Computed values

With r²SCAN, we obtain for GdRuPH in P4/nmm a volume of 15 Å³ per atom.
With r²SCAN, we obtain for Li₂EuSiSe₄ in I4̄2m a volume of 23 Å³ per atom.
Calculations on LiN in P4/mmm with r²SCAN yield a volume of 11 Å³ per atom.
Calculations on NaAgCu₂O₄ in C2/m with r²SCAN+rVV10 yield a volume of 11 Å³ per atom.
With PBE, we obtain for Mg₂AuIn₂ in I4/mmm a volume of 22 Å³ per atom.
With r²SCAN+rVV10, we obtain for KSmS₂ in R3̄m a volume of 27 Å³ per atom. As measured, KSmS2 (R-3m) has a volume of 26.78 Å³/atom (293 K, diffraction).
Calculations on silver selenide in P6₂22 with r²SCAN yield a volume of 19 Å³ per atom. As measured, Ag2Se (P212121) has a volume of 19.86 Å³/atom (290 K, diffraction).
Calculations on FeAlF₆ in R3̄ with r²SCAN yield a volume of 12 Å³ per atom.